1. ZrNiSi3 (space group Cmmm): HSE lowest ω_opt(Γ) (< 0 if imaginary) 81.60 cm⁻¹
2. C2CaCoCr (space group I-4m2, #119), collinear up-up-down state: HSE calculated bandgap 0.00 eV
3. pavonite (AgBi3S5), +3% biaxial (100) strain at constant perpendicular cell length: PET-MAD-S 1.6 (machine-learned potential) E_strained − E_unstrained 12.56 meV per atom, mean biaxial stress (tension positive) 2.487 GPa
4. Ge2HfNi2 (space group I4/mmm, #139): MS2 density of electronic states g(E) within roughly 0.2 eV on either side of the Fermi level 0.530 states/eV per atom
5. MgAl2Ga (space group I-4m2): MACE-MPA-0 (machine-learned potential) bulk modulus K 58 GPa
6. HgInLaS3 (space group Cmcm, #63), +1% [100] uniaxial strain: GGA-PBEsol average electron effective mass 0.51 m₀
7. CFeIrMgRu (space group Pmmm, #47): r²SCAN (remark: not the ground state) calculated density 9.980 g/cm³, average nearest-neighbor distance 2.152 Å, unit cell dimension a 3.890 Å, b 4.058 Å, c-axis lattice parameter 4.063 Å, ⟨d⟩ from the Fe site to its 2 NNs 1.945 Å
8. C6H16O4P2 (space group P-1, #2), under 8 GPa: HSE06+D3 longest C–X distance (X = first-shell neighbor) 1.093 Å, volumetric strain -22.49 %
9. Sn (space group P6/mmm): SOGGA volume 26.3 Å3/atom; vs measured: Sn (I41/amd): volume 27.06 Å³/atom (298 K, diffraction)
10. Au2Ga2Pd3 (space group C2/m, #12): HISS calculated bandgap 0.00 eV
11. ordered CoRuGe0.5Si0.5 (space group P4mm, #99): GGA-PBEsol (remark: without LO-TO splitting) maximum zone-center phonon frequency (no LO-TO splitting) 392 cm⁻¹
12. NaCaTlSn (space group F-43m): EV93 (remark: doubtful: the gap is so narrow that the bands may be inverted) hole conductivity effective mass (directional harmonic mean) 0.111 m₀